{"formula": "Co2ZnAl3", "sg": "P4/mmm", "case": "(101) slab, 10.9 Å thick", "xc": "HSEsol", "calculated band gap [eV]": 0.00}
{"formula": "ordered WS1.4Se0.6", "sg": "Cm", "case": "nanosheet, 2-layer slab", "experiment": "WS1.4Se0.6 (alloy, P63/mmc): optical gap = 1.81 eV (1 layer, micro-photoluminescence peak)", "xc": "TM", "calculated minimum vertical band gap [eV]": 1.702}